At the rev-vdW-DF2 level, Bi8Te3 (space group R-3m) shows a formation energy from the elements of -0.10 eV per atom. According to r2SCAN meta-GGA, CuHg2AlTe4 (space group I-4) has a formation energy from the elements of -0.32 eV per atom. According to r2SCAN+rVV10, defect chalcopyrite ZnGa2Te4 (space group I-4) has a formation energy from the elements of -0.45 eV per atom. At the r2SCAN meta-GGA level, Zn2TiO4 (space group C2/m) shows a formation energy from the elements of -2.30 eV per atom. When Zn2TiO4 (Fd-3m) is measured, the formation enthalpy is -1650 kJ/mol (298 K, experimental value quoted from Kubaschewski's tables).